Simulation summary

According to LDA, Hf3Cu4Ge2 (P-62m) (+2.4% uniaxial strain along [11-20]) has a V/N of 14.9 Å³ per atom. According to LDA, rock-salt InSe (Fm-3m) has a bulk modulus of 65 GPa. As measured, it has a bulk modulus of 51.2 GPa (rock-salt, high-pressure phase, extrapolated to zero pressure, powder XRD). At the PBEsol level, SnGe2SiO8 (Imm2) shows a crystallographic density Dx of 6.005 g/cm3, an avg. NN distance rNN of 1.855 angstrom, a unit-cell edge length a of 6.244 angstrom, a b-axis lattice constant of 6.362 angstrom and a lattice parameter c of 11.70 angstrom. According to PBEsol, perovskite KMgF3 (Pm-3m) has a Voigt–Reuss–Hill shear modulus of 47.00 GPa, an E_Hill of 116.1 GPa, an elastic stiffness constant C11 of 140.4 GPa, an elastic stiffness constant C12 of 39.58 GPa and an elastic stiffness constant C44 of 44.86 GPa. Experimentally, KMgF3 (Pm-3m) has a shear modulus of 48.8 GPa, a C11 of 138 GPa, a C12 of 44.1 GPa (298 K, ultrasonic pulse superposition) and a C44 of 49.83 GPa. According to PBE+D3(BJ), SnO (Pmn21) (+1% uniaxial strain along [001]) has an effective mass of electrons of 0.32 m_e. At the PBE level, CuYS2 (I-42d) shows a formation energy per atom of -1.22 eV atom⁻¹. According to HSE06@PBE, W3MoO12 (Amm2) (-3% uniaxial strain along [100]) has a theoretical Eg of 1.96 eV. According to PBE, CoPtAl2 (P4/mmm) has a DOS within ~0.2 eV of EF of 0.327 states/eV per atom, a mean carrier speed at the Fermi energy of 6.802 10⁵ m/s, a spin polarization near the Fermi level of 24.74 % and a maximum local spin moment of 0.784 μB. According to PBEsol, Ba2YCu3O8 (P4/mmm) (-0.75% biaxial strain in the (100) plane) has a DOS within ~0.4 eV of EF of 0.511 states/eV per atom, a ΔE vs. the undeformed cell of 0.941 meV per atom and a ⟨σ∥⟩ (tension positive) of -1.530 GPa. At the PBEsol level, layered alpha-LiAlO2 (+1% biaxial strain in the (0001) plane, other dimensions held) shows a total (electronic + ionic) dielectric constant of 12.0. At the HSE06@PBE level, MgZnO2 (P4/mmm) shows a theoretical Eg of 3.51 eV. In the lab, MgZnO2 (alloy, P63mc) shows a band gap of 4.5 eV (film). According to PBE, Na2ClF (P4/mmm) has a theoretical Eg^dir of 5.127 eV.